## TiOSe in F$\bar{4}$3m
GGA-PBEsol results
energy of formation: -1.1 eV per atom

## KTiSe$_2$ in R3m, (0001)-plane biaxial strain: -4.5%, cell clamped out of plane
DFT-LDA results
net moment: 0.0 μB per atom

## AlCu in P$\bar{6}$m2, -1% axial strain in the [1$\bar{1}$00] direction
EAM (force field) results
volume: 13 Å³ per atom
experimental value: unstrained AlCu (C2/m): volume 14.03 Å³/atom (diffraction)

## Ta6AgAl in Pm-3
SCAN results
density of states within about 0.2 eV of the Fermi level: 1.258 states/eV per atom

## B1 AlP
DFT-LDA results
remark: without LO-TO splitting
top optical phonon: 248 cm⁻¹
experimental value: AlP (zincblende, F-43m): zone-centre TO phonon 54.5 meV

## SnGe$_2$S$_3$ in Cm
GGA-PBE results
volume: 24 Å³ per atom

## InAl$_3$P$_2$As$_2$ in Pmm2
r²SCAN results
computed band gap: 1.5 eV

## Nb4N3 in I4/mmm, on the lattice of Mo4N3
DFT-LDA results
density of states within about 0.2 eV of the Fermi level: 0.351 states/eV per atom

## Al2PAs in R3m, +0.5% biaxial strain in the (0001) plane
GGA-PBEsol results
lowest optical phonon at the zone centre (negative if imaginary): 85.71 cm⁻¹
mean electronic relative permittivity: 8.929

## RbCd$_2$AsSe in I$\bar{4}$m2
GGA-PBE results
lattice constant a: 4.776 Å
lattice constant c: 15.39 Å
density: 4.391 g/cm³
mean distance to the nearest neighbour: 2.791 Å

## HfO$_2$ in Pca2$_1$, biaxially strained by +1.5% in the (001) plane
PET-OMAD-S (machine-learned potential) results
energy relative to the unstrained cell: 6.987 meV/atom
mean in-plane stress, positive in tension: 6.632 GPa

## ordered GaTe$_{0.5}$Se$_{0.5}$ in P$\bar{6}$m2
PET-OMAD-S+D3(BJ) (machine-learned potential) results
energy of formation: -0.4 eV per atom

## PtMn3 in Pm-3m, on the lattice of PtNi3
PW91 results
net moment: 0.6 μB per atom

## BiTaO$_4$ in I4$_1$/a
PBE0@PBE results
computed band gap: 5.3 eV
experimental value: BiTaO4 (phase not stated): band gap 2.7 eV

## MoReS$_2$Te$_2$ in P3m1
PBE+D3(BJ) results
lattice constant a: 3.282 Å
lattice constant c: 12.87 Å
density: 8.315 g/cm³
mean distance to the nearest neighbour: 2.505 Å
shortest distance from Re to its first shell of neighbours: 2.362 Å
longest distance from Re to its first shell of neighbours: 2.362 Å

## MgZnSn$_2$O$_6$ in R3
GGA-PBEsol results
elastic constant C33: 219.9 GPa
elastic constant C44: 50.71 GPa

## dhcp Al
MACE-MPA-0 (machine-learned potential) results
volume: 16 Å³ per atom
experimental value: Al (Fm-3m): volume 16.60 Å³/atom (diffraction)

## In$_6$PAs$_3$Sb$_2$ in Pmm2
PET-MAD-S 1.6+D3(BJ) (machine-learned potential) results
lowest optical phonon at the zone centre (negative if imaginary): 33.65 cm⁻¹

## TiGeO4 in P-421m
HSEsol results
computed smallest direct gap: 3.126 eV

## LiBiGe$_2$O$_6$ in P4/mmm
GGA-PBE results
volume: 11 Å³ per atom

## Nb$_2$Zr$_3$O$_{10}$ in R$\bar{3}$m, under 2 GPa
GGA-PBEsol results
lattice constant a: 3.549 Å
lattice constant c: 43.17 Å
density: 6.553 g/cm³
mean distance to the nearest neighbour: 2.148 Å
mean distance from the Nb site to its 8 nearest neighbours: 2.143 Å

## Fe$_5$Ni in Cmmm
EAM (force field) results
lowest optical phonon at the zone centre (negative if imaginary): 74.87 cm⁻¹

## CdSnO3 in R32, +2.25% uniaxial strain along [1-100]
r2SCAN+D3(BJ) results
remark: doubtful
hole mass (harmonic mean over directions): 1.642 m_e

## HfSiO$_4$ in Cmmm, [010]–[100] shear strain: +3%
HSE06@PBE results
computed smallest direct gap: 3.794 eV